Simulation summary

At the r2SCAN0 level, MnSbSe$_2$I (C2/m) shows a theoretical widest DOS gap near the Fermi level E$_F$ of 2.780 eV, a theoretical E$_{gap}$ (HOMO-LUMO) of 2.780 eV and a largest single-site spin moment (m$_{max}$) of 4.594 μB.

At the GGA-PBEsol level, a (111) film of PdAl2 (about 14 Å thick, with Cd for the outermost Al) shows a vacuum work function of 3.87 eV.

As measured, undoped Ga0.5In0.5P (CuPt-ordered, R3m) has a band gap of 1.85 eV (298 K, ordered alloy, smallest gap observed). According to WC, a neutral Li interstitial in CuPt-ordered InGaP2 (R3m) (28-atom cell) has a theoretical widest DOS gap near the Fermi level E$_F$ of 0.604 eV and a theoretical E$_{gap}$ (HOMO-LUMO) of 0.000 eV.

According to GGA-PBEsol, a (110)-oriented surface of LiH (Fm-3m) (film 14.1 angstroms in thickness) (remark: doubtful) has a height difference between the highest and lowest nuclei in the film of 12.71 Å and a smallest interatomic separation of 1.896 Å.

At the r²SCAN level, neutral Cd on the Pb site (Cd$_{\mathrm{Pb}}$) (site 1 of 4) in Pb$_4$CdSTe$_4$ (Cm) (relative to the pure elements, supercell of 30 atoms) shows an E$_f$ of 0.28 eV.

According to DFT-LDA, a (111)-oriented surface of CuAl$_3$ (Pm-3m) (film 9.0 angstroms in thickness) (remark: doubtful: it includes the strain energy of another functional's geometry) has a surface energy σ of 0.93 J/m².

According to PET-MAD-S 1.6 (machine-learned potential), a Mo-for-Ti substitution (Mo$_{\mathrm{Ti}}$) in delta-TiN (1/16 substitution) has a substitution energy E$_{sub}$ of 3.19 eV.

At the MACE-MPA-0 (machine-learned potential) level, neutral Hf on the Nb site (Hf$_{\mathrm{Nb}}$) in NbHfTe$_4$ (P-6m2) (relative to the pure elements, supercell of 24 atoms) (remark: doubtful: it includes the strain energy of another functional's geometry) shows an E$_f$ of -0.80 eV.

Experimentally, Mg0.5Zn0.5O (alloy) has a band gap of 4.5 eV (film, metastable solid solution). According to HSE06@PBE, MgZnO2 (Pmc21) has a theoretical band gap of 3.86 eV.

According to GGA-PBE, a (010)-oriented surface of InGaAlAs$_3$ (Imm2) (film 6.2 angstroms in thickness) has an average nearest-neighbor distance of 2.520 Å, a height difference between the highest and lowest nuclei in the film of 4.771 Å and a smallest interatomic separation of 2.468 Å.

At the GGA-PBE level, a (001) film of YNi (about 11 Å thick, with Al for the outermost Ni) shows a vacuum work function of 3.48 eV.

When SiO2 (P42/mnm) is measured, the optical gap is 8.75 eV (single crystal, 290 K, optical absorption threshold). At the GGA-PBE level, stishovite (SiO2) (P42/mnm) shows a theoretical band gap of 5.29 eV.

When In2O3 (R-3c) is measured, the volume is 12.61 Å³/atom (diffraction). At the GGA-PBE level, corundum-type In$_2$O$_3$ (R-3c) shows a mean atomic volume of 13.3 A^3/atom.

At the GGA-PBE level, a (110)-oriented surface of NaCl-type SnAs (film 6.1 angstroms in thickness) (remark: doubtful) shows an average DOS within approximately ±0.2 eV of the Fermi level of 0.700 states/eV per atom.

In experiments on InAs (F-43m), the surface energy is 0.43 J/m² (single crystal, (110) face, indentation). At the r²SCAN level, a (10-10)-oriented surface of wurtzite InAs (P6$_3$mc) (film 3.7 angstroms in thickness) shows a surface energy σ of 0.43 J/m².

According to DFT-LDA, C substituting for Ge in a sheet of GeSe (under +0.75% of biaxial strain in its plane, 1 in 16) has an EA of 4.41 eV.

At the GGA-PBEsol level, a (111)-oriented surface of Cu3Au-type Pd$_3$Sn (film 6.9 angstroms in thickness) shows a surface energy σ of 1.38 J/m².

At the r2SCAN+rVV10 level, a (10-10)-oriented surface of MoIr (R-3m) (film 3.9 angstroms in thickness) shows an average DOS within approximately ±0.2 eV of the Fermi level of 0.959 states/eV per atom.

According to HSE06@PBE, ZrGe2Si3N8 (C2/m) has a theoretical band gap of 2.33 eV.

At the GGA-PBEsol level, ordered Zn$_{0.25}$Cd$_{0.75}$P$_2$ (C222) shows an effective mass of electrons of 0.29 mₑ.

According to GGA-PBE, Ba substituting for K (site 1 of 2) in KAuC2N2 (R-3) (1 in 6) (remark: doubtful: the moment doesn't fit the electron count, so bands are partly filled on this k-mesh) has a net spin magnetic moment per cell of 0.534 μB and a largest single-site spin moment (m$_{max}$) of 0.013 μB.

At the DFT-LDA level, B$_3$Al$_2$As$_5$ (C2) shows a theoretical widest DOS gap near the Fermi level E$_F$ of 0.906 eV and a theoretical E$_{gap}$ (HOMO-LUMO) of 0.906 eV.

According to HSE, Sb substituting for Se (site 1 of 3) in HfSnSSe3 (P3m1) (1 in 12) (remark: doubtful) has a net spin magnetic moment per cell of 0.000 μB and a largest single-site spin moment (m$_{max}$) of 0.000 μB.

At the HSE level, a (11-20)-oriented surface of PbSnSe$_2$ (R-3m) (film 8.7 angstroms in thickness) shows an EA of 3.42 eV.